DFT results

Q: What does r²SCAN give for InAlWO6 (P-31c)?
A: The effective mass of electrons is 1.03 m₀.

Q: What does MS-B86bl give for BaAg2SnSe3Te (P1) (-3% biaxial strain in the (001) plane)?
A: The onset of the high-absorption region (α ≥ 10/μm) is 1.726 eV, the reflectance R at λ = 589 nm is 28.28 %, the n at 589 nm is 3.190, the extinction coefficient κ (λ = 589 nm) is 0.485, the n at 193 nm is 1.541 and the extinction coefficient κ (λ = 193 nm) is 1.949.

Task: estimate the HSE06+D3 result for C4H4O2 (P21) (at 0.5 GPa).
Answer: distance from O to its farthest first-shell neighbor 1.229 Å and relative volume variation -4.323 %

Task: estimate the GAM result for CaTcF6 (R-3) (remark: doubtful: the average over energy may be far from the value at the Fermi level itself, and can even change the other way).
Answer: electronic density of states near the Fermi level (within about 0.2 eV) 1.948 states/eV per atom

Task: estimate the SG4 result for Mo (Im-3m) (-1.2% uniaxial strain along [001]).
Answer: volume 15 Å³ per atom
In experiments on unstrained Mo (Im-3m), the volume is 15.57 Å³/atom (diffraction).

Task: estimate the HSE06 result for Ni2AuCuSn4 (P-3m1).
Answer: ΔEf -0.2 eV/atom

Q: What does GGA-PBEsol give for AgNiS2 (P63/mmc) (+2.25% biaxial strain in the (0001) plane)?
A: The volume is 17 Å³ per atom.

Q: What does LAK give for Hf4N3 (R-3m)?
A: The electronic density of states near the Fermi level (within about 0.2 eV) is 0.279 states/eV per atom.

Task: estimate the GGA-PBEsol result for lutetium monogermanide (Cmcm) (on the lattice of YGe).
Answer: electronic density of states near the Fermi level (within about 0.2 eV) 0.469 states/eV per atom, mean Fermi velocity ⟨vF⟩ 5.029 10⁵ m/s, arithmetic mean of the Voigt and Reuss shear moduli 46.02 GPa, VRH-averaged elastic modulus E 111.6 GPa, Hill-averaged Poisson ratio 0.213 and vL (polycrystal) 3.675 km s⁻¹

Q: What does r2SCAN+rVV10+SOC give for dicopper telluride (C2/m)?
A: The volume is 19 Å³ per atom.

Q: What does GGA-PBEsol give for RbKC2O2 (Cmcm) (-1.5% uniaxial strain along [010])?
A: The effective mass of electrons is 0.64 m₀.

Task: estimate the PET-MAD-S 1.6+D3(BJ) (machine-learned potential) result for Sr6Ca6SnSi5 (P-6) (-0.75% biaxial strain in the (0001) plane).
Answer: volume 30 Å³ per atom